First-principles data

r2SCAN+U predicts that 3R-AgFeO2 has a volume of 12.5 Å³ per atom. As measured, it has a volume of 12.39 Å³/atom (diffraction).